We ran PET-OMat-S (machine-learned potential) on TaMoN2 (P63/mmc) and found that its elastic constant C44 is 258.6 GPa, its Poisson's ratio (Hill average) is 0.224, its longitudinal speed of sound in a polycrystal is 7.495 km/s, its transverse speed of sound in a polycrystal is 4.468 km/s and its elastic Debye temperature is 672.5 K. We ran PET-OMAD-S (machine-learned potential) on Ga3AlSb4 (P-4m2) and found that its elastic constant C44 is 35.57 GPa, its Poisson's ratio (Hill average) is 0.265, its Vickers hardness (empirical estimate) is 4.065 GPa, its longitudinal speed of sound in a polycrystal is 4.008 km/s, its transverse speed of sound in a polycrystal is 2.267 km/s and its elastic Debye temperature is 245.3 K. When KCu2Se2 (I4/mmm) is calculated with PET-OMAD-S (machine-learned potential), the elastic constant C44 is 16.92 GPa, the Poisson's ratio (Hill average) is 0.310, the longitudinal speed of sound in a polycrystal is 3.400 km/s, the transverse speed of sound in a polycrystal is 1.783 km/s and the elastic Debye temperature is 216.4 K. We ran PBEsol on Li3Au (Fm-3m) and found that its elastic constant C44 is 28.84 GPa and its Poisson's ratio (Hill average) is 0.367. We ran PET-OMAD-S (machine-learned potential) on Cu$_2$HgNi (P4/mmm, no. 123) and found that its elastic constant C44 is 65.91 GPa, its Poisson's ratio (Hill average) is 0.347, its longitudinal speed of sound in a polycrystal is 4.200 km/s, its transverse speed of sound in a polycrystal is 2.034 km/s and its elastic Debye temperature is 288.7 K. We ran PBEsol on LaMg3 (Fm-3m) and found that its elastic constant C44 is 38.22 GPa, its Poisson's ratio (Hill average) is 0.218, its longitudinal speed of sound in a polycrystal is 4.721 km/s, its transverse speed of sound in a polycrystal is 2.836 km/s and its elastic Debye temperature is 316.9 K. We ran MACE-MPA-0 (machine-learned potential) on B$_2$GaN$_2$P (I$\bar{4}$m2, no. 119) and found that its elastic constant C44 is 122.4 GPa, its Poisson's ratio (Hill average) is 0.271, its Vickers hardness (empirical estimate) is 13.71 GPa, its longitudinal speed of sound in a polycrystal is 8.164 km/s, its transverse speed of sound in a polycrystal is 4.573 km/s and its elastic Debye temperature is 713.4 K. We ran PBEsol on B$_2$Mo (P6/mmm, no. 191) (on the lattice of VB2) and found that its elastic constant C44 is 283.6 GPa, its Drude plasma energy (mean over directions) is 9.228 eV, its Drude plasma energy (in the basal plane) is 8.754 eV, its Drude plasma energy (along c) is 10.11 eV, its resistivity times mean free path, ρλ (mean over directions) is 4.817 10⁻¹⁶ Ω m² and its resistivity times mean free path, ρλ (in the basal plane) is 5.262 10⁻¹⁶ Ω m². When Hf2ZrTiN4 (P4mm) is calculated with SevenNet-l3i5 (machine-learned potential), the elastic constant C44 is 98.48 GPa, the Poisson's ratio (Hill average) is 0.296, the longitudinal speed of sound in a polycrystal is 6.505 km/s, the transverse speed of sound in a polycrystal is 3.503 km/s and the elastic Debye temperature is 517.1 K. We ran PET-OMAD-S (machine-learned potential) on ThCr2Si2-type Co$_2$LaSi$_2$ (I4/mmm, no. 139) and found that its elastic constant C44 is 108.2 GPa, its Poisson's ratio (Hill average) is 0.232, its longitudinal speed of sound in a polycrystal is 5.927 km/s, its transverse speed of sound in a polycrystal is 3.502 km/s and its elastic Debye temperature is 462.9 K. When wurtzite ZnTe (P63mc) is calculated with bond-order (force field), the elastic constant C44 is 19.42 GPa, the Poisson's ratio (Hill average) is 0.337, the longitudinal speed of sound in a polycrystal is 3.868 km/s, the transverse speed of sound in a polycrystal is 1.916 km/s and the elastic Debye temperature is 212.4 K. In experiments on ZnTe (F-43m), the Poisson's ratio is 0.3 (isotropic average of measured elastic constants) and the longitudinal speed of sound is 3.8 km/s (298 K). In experiments on ZnTe (cubic, F-43m), the Debye temperature is 225 K (single crystal). We ran MACE-MPA-0 (machine-learned potential) on AlAsGa$_2$P$_2$ (P3m1, no. 156) and found that its elastic constant C44 is 35.56 GPa, its Poisson's ratio (Hill average) is 0.289, its Vickers hardness (empirical estimate) is 6.072 GPa, its longitudinal speed of sound in a polycrystal is 5.924 km/s, its transverse speed of sound in a polycrystal is 3.225 km/s and its elastic Debye temperature is 383.9 K. When CaCu5-type Cu$_5$Y (P6/mmm, no. 191) is calculated with PET-OMAD-S (machine-learned potential), the elastic constant C44 is 44.76 GPa, the Poisson's ratio (Hill average) is 0.321, the longitudinal speed of sound in a polycrystal is 4.703 km/s, the transverse speed of sound in a polycrystal is 2.415 km/s and the elastic Debye temperature is 331.9 K. We ran r2SCAN on C$_2$HfNb (P$\bar{6}$m2, no. 187) and found that its elastic constant C44 is -10.59 GPa, its Drude plasma energy (mean over directions) is 3.826 eV, its Drude plasma energy (in the basal plane) is 4.106 eV, its Drude plasma energy (along c) is 3.194 eV, its resistivity times mean free path, ρλ (mean over directions) is 12.69 10⁻¹⁶ Ω m² and its resistivity times mean free path, ρλ (in the basal plane) is 10.87 10⁻¹⁶ Ω m². We ran PBEsol on rocksalt CZr (at 1.5 GPa) and found that its elastic constant C44 is 157.2 GPa, its Poisson's ratio (Hill average) is 0.211, its longitudinal speed of sound in a polycrystal is 8.375 km/s, its transverse speed of sound in a polycrystal is 5.071 km/s and its elastic Debye temperature is 715.9 K. In experiments on CZr (Fm-3m) at ambient pressure, the C44 is 160 GPa (roughly, at room temperature, from phonon dispersion curves) and the longitudinal speed of sound is 8.24 km/s (298 K). In experiments on CZr (NaCl type, Fm-3m) at ambient pressure, the Debye temperature is 617 K (298 K, diffraction, X-ray Debye-Waller factors). In experiments on CZr (cubic, Fm-3m) at ambient pressure, the Poisson's ratio is 0.19. When AlGa$_2$P$_3$ (I$\bar{4}$m2, no. 119) is calculated with PET-OMAD-S (machine-learned potential), the elastic constant C44 is 56.93 GPa, the Poisson's ratio (Hill average) is 0.268, the Vickers hardness (empirical estimate) is 6.604 GPa, the longitudinal speed of sound in a polycrystal is 6.237 km/s, the transverse speed of sound in a polycrystal is 3.511 km/s and the elastic Debye temperature is 426.8 K. We ran PET-OMAD-S (machine-learned potential) on Al$_3$PSb$_2$ (I$\bar{4}$m2, no. 119) and found that its elastic constant C44 is 40.22 GPa, its Poisson's ratio (Hill average) is 0.278, its Vickers hardness (empirical estimate) is 4.731 GPa, its longitudinal speed of sound in a polycrystal is 5.180 km/s, its transverse speed of sound in a polycrystal is 2.872 km/s and its elastic Debye temperature is 321.9 K. When ScYN2 (R3m) is calculated with PET-OMAD-S (machine-learned potential), the elastic constant C44 is 31.19 GPa, the Poisson's ratio (Hill average) is 0.367, the longitudinal speed of sound in a polycrystal is 6.455 km/s, the transverse speed of sound in a polycrystal is 2.956 km/s and the elastic Debye temperature is 393.9 K. When GaInN$_2$ (R$\bar{3}$m, no. 166) is calculated with PET-MAD-S 1.6 (machine-learned potential), the elastic constant C44 is 105.7 GPa, the Poisson's ratio (Hill average) is 0.282, the longitudinal speed of sound in a polycrystal is 6.666 km/s, the transverse speed of sound in a polycrystal is 3.673 km/s and the elastic Debye temperature is 548.1 K. When Ge$_4$SiSn (I$\bar{4}$m2, no. 119) is calculated with PET-OMAD-S (machine-learned potential), the elastic constant C44 is 39.51 GPa, the Poisson's ratio (Hill average) is 0.276, the Vickers hardness (empirical estimate) is 4.852 GPa, the longitudinal speed of sound in a polycrystal is 4.544 km/s, the transverse speed of sound in a polycrystal is 2.526 km/s and the elastic Debye temperature is 290.2 K. We ran PET-OMat-S (machine-learned potential) on C$_3$NbTaTi (I4mm, no. 107) and found that its elastic constant C44 is 148.5 GPa, its Poisson's ratio (Hill average) is 0.239, its longitudinal speed of sound in a polycrystal is 7.589 km/s, its transverse speed of sound in a polycrystal is 4.447 km/s and its elastic Debye temperature is 660.2 K. We ran PBEsol on beta-Li$_3$Sb and found that its elastic constant C44 is 50.48 GPa and its Poisson's ratio (Hill average) is 0.179. When AlC$_2$Nb (P3m1, no. 156) is calculated with PBEsol, the elastic constant C44 is 103.3 GPa, the Poisson's ratio (Hill average) is 0.338, the longitudinal speed of sound in a polycrystal is 7.619 km/s, the transverse speed of sound in a polycrystal is 3.770 km/s and the elastic Debye temperature is 546.6 K. We ran PET-OMat-S (machine-learned potential) on Ag$_2$IrPt (P4/mmm, no. 123) and found that its elastic constant C44 is 46.43 GPa, its Poisson's ratio (Hill average) is 0.384, its longitudinal speed of sound in a polycrystal is 3.767 km/s, its transverse speed of sound in a polycrystal is 1.634 km/s and its elastic Debye temperature is 216.8 K. We ran r2SCAN on WIrGe2 (Fm-3m) and found that its elastic constant C44 is 36.98 GPa, its Drude plasma energy (mean over directions) is 5.665 eV, its resistivity times mean free path, ρλ (mean over directions) is 9.853 10⁻¹⁶ Ω m², its Poisson's ratio (Hill average) is 0.380, its longitudinal speed of sound in a polycrystal is 4.558 km/s and its transverse speed of sound in a polycrystal is 2.009 km/s. When gamma-CMo (P$\bar{6}$m2, no. 187) (at 10 GPa) is calculated with PET-OMAD-S (machine-learned potential), the elastic constant C44 is 232.5 GPa, the Poisson's ratio (Hill average) is 0.240, the longitudinal speed of sound in a polycrystal is 8.617 km/s, the transverse speed of sound in a polycrystal is 5.038 km/s and the elastic Debye temperature is 775.5 K. When CMo (phase not stated) at ambient pressure is measured, the Poisson's ratio is 0.2038 (298 K, sample density 7.60 g/cm3, not fully dense) and the Debye temperature is 620 K. When HfS$_4$Sn (I$\bar{4}$, no. 82) is calculated with PET-OMAD-S (machine-learned potential), the elastic constant C44 is 11.14 GPa, the Poisson's ratio (Hill average) is 0.250, the longitudinal speed of sound in a polycrystal is 2.284 km/s, the transverse speed of sound in a polycrystal is 1.318 km/s and the elastic Debye temperature is 143.5 K. When zincblende BP is calculated with PBEsol, the elastic constant C44 is 187.6 GPa, the Poisson's ratio (Hill average) is 0.135, the Vickers hardness (empirical estimate) is 24.66 GPa, the longitudinal speed of sound in a polycrystal is 11.35 km/s, the transverse speed of sound in a polycrystal is 7.372 km/s and the elastic Debye temperature is 1065 K. Experimentally, it has a C44 of 160 GPa (293 K), a Poisson's ratio of 0.15 (polycrystal, derived from nanoindentation modulus and X-ray bulk modulus), a Knoop hardness of 3200 kgf/mm² (100 g load) and a Debye temperature of 980 K (sphalerite, approximate). When body-centered tetragonal In is calculated with r2SCAN, the elastic constant C44 is 8.29 GPa, the Drude plasma energy (mean over directions) is 10.88 eV, the Drude plasma energy (in the basal plane) is 11.11 eV, the Drude plasma energy (along c) is 10.40 eV, the resistivity times mean free path, ρλ (mean over directions) is 7.037 10⁻¹⁶ Ω m² and the resistivity times mean free path, ρλ (in the basal plane) is 6.721 10⁻¹⁶ Ω m². In experiments on In (I4/mmm), the C44 is 6.55 GPa (single crystal, 293 K) and the plasma energy is 10.9 eV (unrestricted Drude plus two-Lorentz fit). When Al$_2$GaN$_4$Sc (I$\bar{4}$, no. 82) is calculated with PET-OMat-S (machine-learned potential), the elastic constant C44 is 110.7 GPa, the Poisson's ratio (Hill average) is 0.295, the longitudinal speed of sound in a polycrystal is 8.325 km/s, the transverse speed of sound in a polycrystal is 4.493 km/s and the elastic Debye temperature is 654.4 K. When GaHSiSr (P3m1, no. 156) (-2% biaxial strain in the (0001) plane) is calculated with PBEsol, the elastic constant C44 is 45.45 GPa, the energy relative to the unstrained cell is 8.276 meV/atom, the Poisson's ratio (Hill average) is 0.202, the longitudinal speed of sound in a polycrystal is 5.363 km/s, the transverse speed of sound in a polycrystal is 3.277 km/s and the elastic Debye temperature is 414.2 K. When CHfNTi (P4/mmm, no. 123) is calculated with SevenNet-0 (machine-learned potential), the elastic constant C44 is 107.3 GPa, the Poisson's ratio (Hill average) is 0.273, the longitudinal speed of sound in a polycrystal is 7.009 km/s, the transverse speed of sound in a polycrystal is 3.917 km/s and the elastic Debye temperature is 582.1 K. Experiment gives CHfNTi (alloy, Fm-3m) a Poisson's ratio of 0.21 (sound velocity).